Calculated properties

Compound; Symmetry; System; Functional; Remark; Volume [Å³ per atom]; measured
C7H5Br2NO2; P-1; -1% uniaxial strain along [001]; r2SCAN+rVV10; -; 12; unstrained C7H5Br2NO2 (P-1): volume 12.35 Å³/atom (293 K, diffraction)
Zr3HfAl2C2; P-3m1; -; SevenNet-l3i5 (machine-learned potential); -; 17; -
Cd4Hf3SnO12; P-1; -1.5% uniaxial strain along [001]; r2SCAN; -; 12; -
NiSeS; P213; -; PBEsol; -; 15; -
CoPd; R-3m; at 3 GPa; PBEsol; -; 13; -
Li5NCl2; Immm; -; PBEsol; -; 15; -
CoAl4Cu3; P3m1; -; EAM (force field); doubtful: it relaxed to a cell whose proportions differ from the given one's by over 8%; 14; -
MgPdAu6; I4/mmm; -1.6% biaxial strain in the (001) plane; r2SCAN; -; 17; -
Ag3Cu2NiSn2; R3m; at 12 GPa; PET-OMat-S (machine-learned potential); -; 15; -
CaAlBr6; Fm-3m; -; PBEsol; -; 37; -
InAl3AsSb3; R3m; -; SevenNet-l3i5 (machine-learned potential); -; 30; -
Ca2BO3F; R-3c; -; AM05; -; 22; -
Pb2ZnGe2O7; P-421m; at 6 GPa; SevenNet-0 (machine-learned potential); -; 15; -
La2PtNi3; R-3m; -; MACE-MPA-0 (machine-learned potential); -; 18; -
Hg5S2Te3; I-4m2; -; PET-OMat-S (machine-learned potential); -; 33; -
Sn3O; P4/mmm; -; PBEsol; -; 22; -
NaAgTa2N4; P1; at 2 GPa; PBEsol; -; 15; -
HfInSe2; R-3m; -; mBEEF; -; 28; -
Mg4RuCu3; P4/mmm; -; BEEF-vdW; -; 16; -
Ti2Rh; I4/mmm; -; SevenNet-l3i5 (machine-learned potential); -; 15; -
Mo3PtB4; Pmmm; +0.5% uniaxial strain along [100]; r2SCAN; -; 10; -
BaRuAs; P4/nmm; -; BEEF-vdW; -; 29; -
nickel trialuminide; Pmmm; +0.8% biaxial strain in the (001) plane; EAM (force field); -; 14; -
SrZrN2; I-42d; at 1.5 GPa; r2SCAN-L; -; 17; -